ordered In0.2Al0.8As0.8Sb0.2 [R3m] | LAK | computed band gap: 1.39 eV
Cd2KMg2Sb3 [R-3m] | DFT-r2SCAN | computed band gap: 0.59 eV
Ru, +1.5% strain applied along the [0001] axis | DFT-PBEsol | computed band gap: 0.00 eV [measured: unstrained Ru (P63/mmc): band gap 0 eV (a metal, no gap)]
RbS2Y [R3m] | DFT-r2SCAN | computed band gap: 2.88 eV [measured: RbS2Y (R-3m): optical gap 4.04 eV (at room temperature, from photoluminescence excitation spectra, on an Eu-doped single crystal)]
antiperovskite Mg3NSb, P = 2 GPa | DFT-HSE06 | computed band gap: 1.45 eV [measured: Mg3NSb (Pm-3m): smallest direct gap 1.3 eV (film, 295 K, optical absorption onset)]
O8TiV4 [C2/m] | DFT-PBEsol (remark: not the ground state) | computed band gap: 0.00 eV
ordered Mg0.5Cd0.5Te [P-4m2], P = 0.5 GPa | DFT-PBEsol | computed band gap: 1.47 eV
In3AlPAs3 [R3m], +1.5% uniaxial strain along [1-100] | DFT-HSE06 | computed band gap: 0.96 eV
CoTa3 [P4/mmm] | DFT-PBEsol | computed band gap: 0.00 eV
ilmenite-type O3SnZn | HISS | computed band gap: 4.42 eV [measured: band gap 3.7 eV (powder, optical absorption)]
AuRhSn2 [P-3m1] | r2SCAN+rVV10 | computed band gap: 0.00 eV
CaP2Zn2 [P-3m1], under biaxial strain of -3% in the (0001) plane | PBEsol+D3(BJ) | computed band gap: 0.71 eV